First-principles data

[MACE-MPA-0 (machine-learned potential)] Heusler Ni2CuSn: bulk modulus = 153 GPa
[DFT (PBE)] Mn2FeTe3 in No. 155, biaxially strained by -2.25% in the (0001) plane: volume = 20.7 Å³/atom
[DFT (PBEsol)] MgZnGe2O6 in No. 146, biaxially strained by -1% in the (0001) plane: energy relative to the unstrained cell = 3.167 meV/atom, mean in-plane stress, positive in tension = -4.698 GPa
[DFT (PBE)] RbLuS2 in No. 166, in the unit cell of CsLuS2: calculated band gap = 2.36 eV [measured: RbLuS2 (R-3m): band gap 4.0 eV (doped, band edge in photoluminescence excitation)]
[DFT (PBE)] YMgBiSb in No. 129: calculated band gap = 0.00 eV
[DFT (PBE)] HfNbO4 in P-4m2, +2% biaxial strain in the (001) plane: volume = 11.3 Å³/atom
[DFT (PBEsol)] Sn2SbNbO6 in Amm2: formation energy = -1.69 eV/atom
[mBJ] CdZn2O3 in No. 119, under biaxial strain of +1.5% in the (001) plane, other dimensions fixed: calculated band gap = 1.86 eV
[r2SCAN+D3(BJ)] Ta2O5 (tantalum pentoxide) in No. 59: hole mass (harmonic mean over directions) = 2.261 m_e
[r2SCAN meta-GGA] Mo2S3Se, 2D slab, in the unit cell of Ge2S3Se: density of states within about 0.2 eV of the Fermi level = 0.400 states/eV per atom
[r2SCAN meta-GGA] Ba3HfTi2O9 in No. 38, uniaxially strained by -2.4% along [001]: longest distance from Ti to its first shell of neighbours = 1.991 Å, mean transverse strain = 0.440 %
[MACE-MPA-0 (machine-learned potential)] HfTaTi2Si4 in No. 25: volume = 15.6 Å³/atom
[AM05] D019 Fe3Sn in P63/mmc, no spin (remark: doubtful: it includes the strain energy of another functional's geometry): energy relative to the ferromagnetic start = 374.1 meV per Fe atom
[PW91] Cu2Co3 in No. 164: magnetic moment = 1.01 μB/atom
[DFT (PBEsol)] La2ScAlO6 in No. 148, uniaxially strained by -0.5% along [1-100]: lattice constant c = 13.46 Å, density = 6.216 g/cm³, mean distance to the nearest neighbour = 2.019 Å, shortest distance from La to its first shell of neighbours = 2.371 Å, longest distance from La to its first shell of neighbours = 2.489 Å, mean transverse strain = 0.266 %
[PBE+U] Mn2BiCl in No. 187: volume = 26.3 Å³/atom